First-principles data

Crystal  Space group  Case  measured  Functional  Calculated smallest direct gap [eV]
orthorhombic ordered SnS1.5Se0.5  Ima2  -  -  r²SCAN  1.102
rock-salt MgS  -  -1.5% uniaxial strain along [001], other dimensions held  -  GW (G₀W₀@PBE)  5.365
trigonal AgAlS2  P3m1  -1% uniaxial strain along [1-100]  AgAlS2 (I-42d): band gap = 3.19 eV (the energy of the direct band-edge exciton, at 300 K, by thermoreflectance spectroscopy, on a single crystal)  GW (G₀W₀@PBE)  2.890
hexagonal MoN2  P6_3/mmc  -  -  GGA-PBEsol  1.305